First-principles data

Task: estimate the DFT (r2SCAN) result for iron germanide (Fe3Ge) (Cmcm).
Answer: electronic density of states near the Fermi level (within about 0.4 eV) 0.547 states/eV per atom, spin polarization P close to the Fermi level -21.32 % and maximum local spin moment 2.504 Bohr magnetons
As measured, Fe3Ge (Pm-3m) has an ordered moment of 2.2 μB (for Fe, by magnetisation measurements).